DFT results

[r2SCAN+U] Fe9Ti3O16 (C2): volume = 11 Å³ per atom
[r2SCAN+D4] GeSb2Po2Te2 (R-3m): volume = 32 Å³ per atom
[r2SCAN+rVV10] MgAgSb (F-43m): volume = 23 Å³ per atom; vs experiment: MgAgSb (I-4c2): volume 22.27 Å³/atom (diffraction)
[r2SCAN+rVV10] CuO₇TaW (P2₁/c): volume = 11 Å³ per atom
[r2SCAN+rVV10] VS2 (I-4m2): volume = 18 Å³ per atom
[r2SCAN+U] FeO₅ScTi (P2₁/c): volume = 11 Å³ per atom
[r2SCAN] Ag₂FO (P2/m): volume = 14 Å³ per atom
[r2SCAN+U] Ba2Ni2TeIO12 (P312): volume = 14 Å³ per atom
[r2SCAN+U] CoO₅Sr₂Y (P2₁): volume = 14 Å³ per atom
[r2SCAN] HfLaO₅Sc (P2₁2₁2₁): volume = 13 Å³ per atom
[r2SCAN+rVV10] AlB₂O₆Y (Ibam): volume = 11 Å³ per atom
[r2SCAN+rVV10] AsO₅Sb (P2₁2₁2₁), no spin: volume = 12 Å³ per atom; vs experiment: AsO5Sb (P212121): volume 14.04 Å³/atom (diffraction)